| formula | space group | functional | volume [Å³/atom] | expt. |
|---|---|---|---|---|
| ordered W0.5Mo0.5Se2 | Pm | SevenNet-0+D3(BJ) (machine-learned potential) | 20.1 | - |
| MnNi2Ge2 | Cmcm | PBE | 14.2 | - |
| anti-NiAs-type niobium(III) nitride | - | PET-MAD-S 1.6 (machine-learned potential) | 10.7 | volume = 10.55 Å³/atom (diffraction) |
| HfTa2W3C6 | Pm | PET-OMat-S (machine-learned potential) | 11.1 | - |